Calculated properties

* TeSeO4 in Ima2: mTASK calculated energy gap 4.14 eV
* ZrGeO4 in P21/c: DFT-r2SCAN density ρ 5.725 g/cc, average nearest-neighbor distance 1.921 Å, cell parameter a 5.520 Å, length of lattice vector b 4.664 Å, cell length c 5.499 Å, lattice parameter β (conventional cell) 111.0 °
* Li3PO4 in I-42m: SevenNet-0 (machine-learned potential) volume per atom 10.1 Å^3/atom; vs observed: Li3PO4 (Pnma): volume 9.93 Å³/atom (diffraction)
* CsTaAs₂O₈ in C2/m, #12: DFT-PBEsol (remark: doubtful: two programs disagree under PBEsol) 193 nm extinction coefficient 0.836